DFT results

## zinc cyanamide (#122)
first-order quasi-harmonic phonons in HSE06 (with r2SCAN's k-mesh correction) results
quasi-harmonic atomic volume at 300 K (HSE06): 13.52 Å³ per atom
absolute ratio of negative- to positive-Grüneisen mode contributions to thermal expansion at 300 K (HSE06): 68 %
HSE06 axial thermal expansivity along a at T = 300 K: 4.0 10⁻⁶/K
thermal expansion coefficient along the b axis at 300 K (HSE06): 4.0 10⁻⁶/K
c-axis CTE (HSE06, 300 K): -3.4 10⁻⁶/K
minimum linear thermal expansion coefficient over all directions at 300 K (HSE06): -3.4 10⁻⁶/K
measured: volume = 13.16 Å³/atom (293 K, diffraction)